First-principles data

When WGa₃ (No. 139) is calculated with PET-MAD-S 1.6 (machine-learned potential) (remark: without LO-TO splitting), the highest phonon wavenumber at q = 0 (without LO–TO splitting) is 213 cm-1.
We ran PBE+D3(BJ) on SnCuO₂ (No. 99) (remark: doubtful) and found that its density ρ is 5.821 g/cc and its cell parameter along the c axis is 4.128 Å.
We ran GGA-PBEsol on Sc₂InN₃ (No. 123) and found that its density ρ is 5.861 g/cc, its average distance from each atom to its closest neighbor is 2.234 Å, its a is 3.197 Å, its cell parameter along the c axis is 13.69 Å and its average In-site bond length (6 nearest neighbors) is 2.283 Å.
We ran GGA-PBEsol on HfWTi₂O₈ (No. 65) (under uniaxial strain of -1% in the [100] direction) and found that its net spin moment is 0.1 μB/atom.
We ran GGA-PBEsol on LiCrNbO₄ (No. 95) and found that its a is 6.093 Å, its cell parameter along the c axis is 8.044 Å, its density ρ is 4.801 g/cc and its average distance from each atom to its closest neighbor is 1.938 Å.
We ran rVV10 on ordered Sn₀.₁₂₅Ge₀.₈₇₅Se (No. 8) and found that its V/N is 26 A^3/atom.
When K₃TaO₈ (No. 121) is calculated with r2SCAN+D3(BJ)-ATM, the V/N is 15 A^3/atom.
When unstrained Te (P3121) is measured, the volume is 34.00 Å³/atom (diffraction). When trigonal Te (under uniaxial strain of -0.8% in the [1-100] direction) is calculated with GGA-PBEsol, the V/N is 32 A^3/atom.